Simulation summary

At the DFT (r2SCAN) level, Y2Ni2Pb (P4/mbm) shows an E_f of -0.48 eV atom⁻¹.
According to HSEsol, AgBr2 (P-1, #2) has an average volume per atom of 28.6 Å³ per atom.
According to r2SCANh, MnCr2O4 (Fd-3m) has an energy gap at the r²SCANh level of 3.43 eV and a r²SCANh direct–fundamental gap difference of 0.00 eV. Experiment gives MnCr2O4 (Fd-3m) a band gap of 2.5 eV (single crystal, 10 K, optical conductivity onset from reflectivity).
According to DFT (r2SCAN), K3SiF7 (P4/mbm, #127) has an average volume per atom of 14.6 Å³ per atom.
According to DFT (r2SCAN), Rb2HgBeF6 (Fm-3m, #225) has an average volume per atom of 13.9 Å³ per atom.
According to hybrid DFT (HSE06), γ-Li3N has an E_f of -0.24 eV atom⁻¹. As measured, Li3N (P6/mmm) has a formation enthalpy of -164 kJ/mol.
At the DFT (r2SCAN) level, CuGa2Se4 (P-42m) shows a net magnetic moment μ of 0.00 μ_B/atom.
At the r2SCAN+D4 level, zincblende AgI shows a theoretical energy gap of 1.82 eV. Experiment gives it a band gap of 2.8 eV (zincblende).
At the DFT (PBE) level, VRh2Al2 (P4mm, #99) shows an average volume per atom of 13.6 Å³ per atom.
At the DFT (PBE) level, Nb4NiB5 (Cmcm, #63) shows an E_f of -0.73 eV atom⁻¹.
At the DFT (PBE) level, YAgSn (P63mc, #186) shows an average volume per atom of 24.1 Å³ per atom.
According to r2SCAN+D4, SbBr4Cl (P-1, #2) has a ρ of 3.77 g/cm³.
At the HSEsol level, chalcopyrite LiGaTe2 shows a theoretical minimum direct energy gap of 2.64 eV, a bandgap calculated with spin–orbit coupling (SOC) of 2.21 eV, a ρ of 4.74 g/cm³ and an energy above the lowest-energy combination of other phases of -24 meV atom⁻¹. Experiment gives it a band gap of 2.41 eV.
According to hybrid DFT (HSE06), SrSiTeO6 (P312, #149) has a theoretical energy gap of 5.42 eV.
According to DFT (r2SCAN), B19 VPt has a net magnetic moment μ of 0.00 μ_B/atom.
According to r2SCAN+U, LuFeO3 (Cmcm, #63) has an E_f of -2.77 eV atom⁻¹.
At the DFT (r2SCAN) level, Dy4Te3S4 (C2/m, #12) shows a ρ of 6.33 g/cm³ and an energy above the lowest-energy combination of other phases of -1 meV atom⁻¹.
According to DFT (PBE), CsNaAuP (Cmcm, #63) has an average volume per atom of 34.6 Å³ per atom.
According to DFT (r2SCAN), Hf2Ir2PbBi (P-4m2, #115) has a ρ of 14.53 g/cm³, an energy above the lowest-energy combination of other phases of 105 meV atom⁻¹, a cohesive energy per atom of 5.94 eV atom⁻¹ and a density of states at the Fermi level of 0.78 per eV per atom.
At the DFT (r2SCAN) level, BiRhS (P213) shows an E_f of -0.50 eV atom⁻¹.
At the DFT (r2SCAN) level, AlNbMoO7 (R3, #146) shows a net magnetic moment μ of 0.00 μ_B/atom.
At the DFT (r2SCAN) level, SrTl (Fd-3m, #227) (treated as non-magnetic) shows an average volume per atom of 34.3 Å³ per atom. In experiments on SrTl (Pm-3m), the volume is 32.58 Å³/atom (diffraction).
According to DFT (r2SCAN), Ar2NaIF6 (Fm-3m, #225) has a K_0 of 19 GPa.
At the DFT (r2SCAN) level, GdRhPtSi (Cmcm, #63) (remark: the magnetic order is undecided) shows a net magnetic moment μ of 1.79 μ_B/atom.
At the HSE06 with spin-orbit coupling level, CsMg2Zn2P3 (P4/mmm, #123) shows a theoretical energy gap of 0.35 eV.
According to DFT (r2SCAN), LiSi2BO6 (I-4, #82) has an average volume per atom of 10.5 Å³ per atom. Experimentally, LiSi2BO6 (P21) has a volume of 11.12 Å³/atom (diffraction).
At the DFT (PBE) level, IrO2 (Pa-3, #205) shows a ρ of 12.51 g/cm³, an energy above the lowest-energy combination of other phases of 100 meV atom⁻¹, a cohesive energy per atom of 5.22 eV atom⁻¹ and a density of states at the Fermi level of 0.91 per eV per atom. When IrO2 (tetragonal, P42/mnm) is measured, the density is 11.66 g/cm³ and the cohesive energy is 4.6736 eV per atom (0 K).
At the DFT (r2SCAN) level, Na2NiInF7 (Imma) shows an E_f of -2.74 eV atom⁻¹.
At the DFT (PBE) level, Ho3Pt3PbGe2 (P-62m, #189) shows an average volume per atom of 20.9 Å³ per atom.
At the r2SCAN+U level, CaNiF5 (Immm, #71) shows a maximum on-site magnetic moment of 0.87 μB, a saturation magnetisation μ_0M_s of 0.00 T and an energy change from FM to the most stable non-FM ordering of -61 meV per magnetic atom.
At the DFT (PBE) level, CsTlLuF5 (P-1, #2) shows a ρ of 6.15 g/cm³ and a cohesive energy per atom of 4.73 eV atom⁻¹.
At the DFT (r2SCAN) level, cubic perovskite NaBeH3 shows an E_f of -0.12 eV atom⁻¹.